DFT results

Compound; Space group; System; Functional; Remark; Result; experimental value
Cd5SeTe4; R3m; Bi substituting for Te (site 1 of 4), 1 in 16; r2SCAN+rVV10; doubtful: the moment doesn't fit the electron count, so bands are partly filled on this k-mesh; "total magnetization of the cell 0.778 μ_B; largest local magnetic moment (spin contribution) 0.183 μ_B"; -
V3B4; Immm; (100) surface, 7.4 Å film; r²SCAN; doubtful: it includes the strain energy of another functional's geometry; γ_surf 3.87 J/m2; -
(001)-oriented MnP-type platinum monogermanide surface; No. 62; 9.1 Å film; r²SCAN; -; electronic DOS in a window of about ±0.2 eV centered on the Fermi energy 0.400 states/eV per atom; -
(11-20)-oriented rhombohedral copper chromium diselenide surface; No. 160; 7.3 Å film; LDA; -; γ_surf 0.67 J/m2; -
(11-20)-oriented rhombohedral InO3Sc surface; No. 161; 10.8 Å film; GGA-PBEsol; -; "avg. NN distance rNN 2.045 Å; slab thickness between the outermost nuclei 10.03 Å; shortest interatomic distance 1.909 Å"; -
alpha-germanium(II) sulfide; -; two-dimensional crystal, 3 layers; GLLB-SC; -; calculated bandgap 2.40 eV; GeS (Pnma): band gap = 1.6 eV (nanostructure, 60 layers, absorption edge)
Zn2SiO4; Pbam; -; GGA-PBEsol; -; "mh* (harmonic average over directions) 1.164 m_0; GH 72.34 GPa; isotropic Young's modulus in the Voigt–Reuss–Hill (VRH) scheme 192.1 GPa"; -
(0001)-oriented hexagonal IrMn3 surface; No. 194; 8.1 Å film; r²SCAN; doubtful; electronic DOS in a window of about ±0.2 eV centered on the Fermi energy 1.145 states/eV per atom; -
Li4MgHg3; Im-3m; -; r²SCAN; -; "electronic DOS in a window of about ±0.4 eV centered on the Fermi energy 0.319 states/eV per atom; GH 17.08 GPa; isotropic Young's modulus in the Voigt–Reuss–Hill (VRH) scheme 44.10 GPa; mixing energy relative to LiHg and LiMg in the Pm-3m structure -10.16 meV/atom; polycrystalline Poisson's ratio ν (Hill average) 0.291; vL (polycrystal) 2.764 km/s"; -
(001)-oriented orthorhombic B4Fe2Mo surface; No. 71; 18.9 Å film; PET-OMat-S (machine-learned potential); -; γ_surf 2.40 J/m2; -
Y2ScAlN4; R3m; neutral Sc vacancy, 32-atom cell; r²SCAN; -; "average nearest-neighbor outward relaxation at the defect site 0.122 Å; maximum change in position of a host atom 0.145 Å"; -
hexagonal ordered Sn1.5Si1.5N4; No. 174; O_N (next to 3 Si), 1 in 16; r²SCAN; -; energy of substitution -0.65 eV; -